First-principles data

Crystal, Space group, System, Theory, Remark, Result, experiment
triclinic Sc2Te3, P-1, "Zr substituting for Sc (site 2 of 5), 1 in 16", r2SCAN, -, computed widest gap in the density of states around EF 0.412 eV; computed gap between the highest occupied and lowest unoccupied levels 0.000 eV, -
rhombohedral ordered GeSe0.5Te0.5, R3m, "nanosheet, 2 layers", rev-vdW-DF2, -, cleavage energy 0.57 J/m^2, -
BaNi2Si, R-3m, -, PBEsol, -, θD from the mean sound velocity 270.2 K, -
(001) monoclinic Au6Pd2Hf surface, C2/m, 12.3 Å film, HSE06, -, electronic density of states near the Fermi level (within about 0.2 eV) 0.293 states/eV per atom, -
orthorhombic Al4NPAs2, Pmm2, "S substituting for N, 1 in 4", r2SCAN, -, a 3.829 Å; b 7.631 Å; lattice parameter c 5.245 Å; average distance from the dopant site to its 4 nearest neighbors 2.459 Å; volumetric strain based on volume per atom 3.594 %, -
(100) tetragonal GaAg2SrS4 surface, I-42m, 10.1 Å film, HSE06, -, computed electronic band gap 0.00 eV, -
K2Li2PbO4, C2/m, "neutral Li interstitial, 27-atom cell", PBEsol, -, computed widest gap in the density of states around EF 1.780 eV; computed gap between the highest occupied and lowest unoccupied levels 0.000 eV, -
hexagonal In3Ir2Ti3, P-62m, -, PET-MAD-S 1.6 (machine-learned potential), -, isotropic shear modulus μ (Hill approximation) 63.48 GPa; Young's modulus (Voigt–Reuss–Hill average) 165.2 GPa; C11 218.9 GPa; C12 113.0 GPa; C13 86.93 GPa; C33 238.3 GPa, -
HfNiGe, F-43m, "(110) surface, 8.2 Å film", HSE03, doubtful: it includes the strain energy of another functional's geometry, E_surf 2.36 J/m^2, -
triclinic Cd3Zn4MgS2Se2Te4, P1, -, PBEsol, -, E_f -0.58 eV/atom, -
Ca2RhPd, Fm-3m, "neutral Ca vacancy, 32-atom cell, from the pure elements", r2SCAN, doubtful, formation energy E_f 3.27 eV, -
rhombohedral Sn2Te3, R-3m, "P substituting for Te (3-fold site), 1 in 21", HSE06, doubtful: it includes the strain energy of another functional's geometry, ΔE_sub 1.02 eV, -
Nb2Mo2AlC3, P63/mmc, -, HSE06, -, electronic density of states near the Fermi level (within about 0.4 eV) 0.359 states/eV per atom, -
epsilon-Fe2N, -, -, r2SCAN, -, electronic density of states near the Fermi level (within about 0.4 eV) 0.559 states/eV per atom; spin polarization ratio near the Fermi energy -8.85 %; largest atomic spin magnetic moment 3.097 Bohr magnetons, "Fe2N (Pbcn): ordered moment = 0.06 μB (for Fe, average moment per Fe)"
(100) tetragonal CoWZrSi2 surface, I-4m2, 7.5 Å film, HSE06, -, computed electronic band gap 0.00 eV, -
trigonal Cd2RaP2, P-3m1, -, HSE06, -, average electron effective mass 0.10 m₀, -
cubic Sr2BaO, Fd-3m, "La substituting for Sr, 1 in 16", r2SCAN+rVV10, "doubtful: the moment doesn't fit the electron count, so bands are partly filled on this k-mesh", net spin magnetization integrated over the cell 3.316 Bohr magnetons; largest atomic spin magnetic moment 0.211 Bohr magnetons, -
rhombohedral Zn7S4Se3, R3m, "P substituting for Se (site 1 of 3), 1 in 9", MACE-MPA-0 (machine-learned potential), -, ΔE_sub 1.31 eV, -
monoclinic SnV2ZrSe8, C2, "nanosheet, 1 layer", vdW-DF-cx, doubtful: it includes the strain energy of another functional's geometry, E_f -0.66 eV/atom, -
beta-ThSi2, -, -, r2SCAN+SOC, -, electronic density of states near the Fermi level (within about 0.4 eV) 0.534 states/eV per atom, -
VFe2Pt3, P4/mmm, "(110) surface, 7.6 Å film", PBEsol, doubtful, magnetic moment per atom 0.92 μB per atom, -
Cd2Hg3Se2Te3, Cm, -, Stillinger-Weber (force field), -, mean atomic volume 31.4 Å³ per atom, -
monoclinic ordered Sb2Se0.5Te2.5, Cm, "neutral Se antisite on the Te site (site 3 of 5), 30-atom cell, from the pure elements", SOGGA, doubtful: it includes the strain energy of another functional's geometry, formation energy E_f -0.17 eV, -
Sc2SbTe, R-3m, "(11-20) surface, 8.2 Å film", HSE06, doubtful: it includes the strain energy of another functional's geometry, E_surf 0.90 J/m^2, -
rocksalt InSe, -, "vanadium substituting for In, 12.5% V", PBEsol, -, spin polarization ratio near the Fermi energy -0.28 %; largest atomic spin magnetic moment 1.994 Bohr magnetons, -
monoclinic Mn2VSe3, Pm, -, PBEsol, -, largest atomic spin magnetic moment 3.807 Bohr magnetons, -
tetragonal FeNi, I4_1/amd, -, rev-vdW-DF2, -, electronic density of states near the Fermi level (within about 0.2 eV) 1.089 states/eV per atom; mean carrier speed at the Fermi energy 2.490 10⁵ m/s; spin polarization ratio near the Fermi energy -70.69 %; largest atomic spin magnetic moment 2.601 Bohr magnetons, "FeNi (alloy, Fm-3m): ordered moment = 2.6 μB (for Fe, neutron diffuse scattering)"
Ta3Nb4Co6, R-3m, -, PET-OMat-S (machine-learned potential), -, isotropic shear modulus μ (Hill approximation) 85.72 GPa; Young's modulus (Voigt–Reuss–Hill average) 224.5 GPa; C11 328.9 GPa; C12 124.2 GPa; C13 130.9 GPa; C33 338.0 GPa, -
tetragonal RhSrGeSi2, I4mm, -, r2SCAN, -, a 4.284 Å; lattice parameter c 10.22 Å, -
ZrTa5Ir2, P-4m2, -, PET-OMat-S (machine-learned potential), -, transverse elastic wave velocity in the polycrystal 2.376 km/s; θD from the mean sound velocity 303.9 K, -
(100) monoclinic Au5InSb2 surface, P2_1/m, 9.7 Å film, WC, doubtful: it includes the strain energy of another functional's geometry, E_surf 0.74 J/m^2, -
trigonal Al6InScN8, P3m1, -, r2SCAN, -, a 3.199 Å; lattice parameter c 20.74 Å, -